formula, symmetry, theory, result, experiment
Ca2Au5Si2, P4/mmm, r2SCAN, 400–700 nm absorption cross section per volume of a sphere in water in the small-particle limit 18 μm²/μm³; 700–1350 nm absorption cross section per volume of a sphere in water in the small-particle limit 4.9 μm²/μm³, -
Ti3WIr2, P4/mmm, r2SCAN, principal EFG component Vzz at the W site 28.1 ×10²¹ V/m²; asymmetry parameter of the electric field gradient at W 0.00, -
Fe12O13, P1, HSE06, magnitude of the largest Fe magnetic moment within atomic spheres 3.97 μ_B, -
TlReF6, R-3m, r2SCAN, minimum Re–F interatomic distance 1.89 Å; minimum Tl–F interatomic distance 3.11 Å, -
YScSn2, Pmc21, r2SCAN, average volume of yttrium atoms by Bader partitioning 17.6 Å^3; average volume of scandium atoms by Bader partitioning 14.3 Å^3; average volume of tin atoms by Bader partitioning 35.5 Å^3, -
YCuPO, P4/nmm, r2SCAN, occupation n_4d per Y atom 1.4; Y 4d-band center vs. EF (occupied states) -4.23 eV; occupation n_3d per Cu atom 9.6; Cu 3d-band center vs. EF (occupied states) -3.48 eV; occupation n_3p per P atom 4.1; P 3p-band center vs. EF (occupied states) -3.21 eV, -
Na4Sc3RuO8, R-3m, r2SCAN, electron band mass 11.00 m0, -
CrAu6Al2, Fmmm, r2SCAN, minimum Au–Al interatomic distance 2.66 Å; minimum Cr–Au interatomic distance 2.75 Å, -
TaSbF10, P-1, r2SCAN, band gap Eg neglecting spin-orbit coupling (r2SCAN) 5.94 eV, -
ErZn5, P63/mmc, r2SCAN, volume 16.4 A^3/atom, volume = 17.28 Å³/atom (diffraction)
Mg2NiIr3Ge4, P-4m2, r2SCAN, volume 16.4 A^3/atom, -
Ba2CaMg, Imm2, r2SCAN, formation energy 0.00 eV/atom, -
Li6Ce4F19, I23, r²SCAN+U, magnetisation μ0M 0.11 T; spin polarization P at the Fermi energy 100 %, -
Ce2AlGe6, C2/m, r2SCAN, B0 73 GPa, -
Mn2Te2S, R-3m, r²SCAN+rVV10, local magnetic moment on Mn 4.03 μ_B; local magnetic moment on Te -0.19 μ_B; local magnetic moment on S 0.05 μ_B, -
Nb5Rh4Au, P4/mmm, r2SCAN, real part ε1 of the complex permittivity for 633 nm light -3.6; imaginary part of the relative permittivity at 633 nm 32, -